PBE0@PBE run on GaS [R-3m], sheet, 3 layers finished: calculated band gap = 3.3 eV [measured: GaS (3-layer polytype, R-3m): band gap 2.55 eV (film, room-temperature photoluminescence)]
HSE06@PBE run on ordered Ge0.5Si0.5O2 [P21, No. 4], (001) surface plane, 21.1 Å slab finished: calculated band gap = 4.9 eV
PBE0@PBE run on Sr2HfO4 [Pbam] finished: calculated band gap = 5.8 eV
PBEsol run on AgCu2Sn [P-6m2, No. 187], (11-20) surface plane, 4.1 Å slab finished: calculated band gap = 0.0 eV
LDA run on rutile TiO2 [P42/mnm], (001) surface, 7.3 Å film finished: calculated band gap = 1.6 eV [measured: bulk TiO2 (rutile, P42/mnm): band gap 3.03 eV]
revPBE run on ordered Mg0.5Zn0.5O [P3m1, No. 156], (11-20) surface plane, 9.8 Å slab finished: calculated band gap = 2.2 eV [measured: Mg0.5Zn0.5O (alloy): band gap 4.5 eV (film, metastable solid solution)]
PBEsol run on HfZrTi2N4 [I4/mmm], (100) surface, 4.4 Å film finished: calculated band gap = 0.0 eV
PBEsol run on M'-YTaO4 [P2/c, No. 13] finished: calculated band gap = 4.0 eV [measured: optical gap 5.1 eV (at an unstated temperature, from absorption and luminescence, on a powder)]
HSE06@PBE run on Sr2ZrSnO6 [I4/m], (100) surface, 8.7 Å film finished: calculated band gap = 4.2 eV
PBE+D3 run on InBPSb [P3m1, No. 156], (11-20) surface plane, 5.9 Å slab finished: calculated band gap = 0.3 eV
r2SCAN run on Mg4Ni3 [C2/m, No. 12], (001) surface plane, 10.7 Å slab finished: calculated band gap = 0.0 eV
PBE run on PbFCl [P63/mmc, No. 194], (11-20) surface plane, 6.4 Å slab finished: calculated band gap = 3.3 eV [measured: bulk PbFCl (P4/nmm): band gap 5.2 eV (single crystal, reflection spectroscopy)]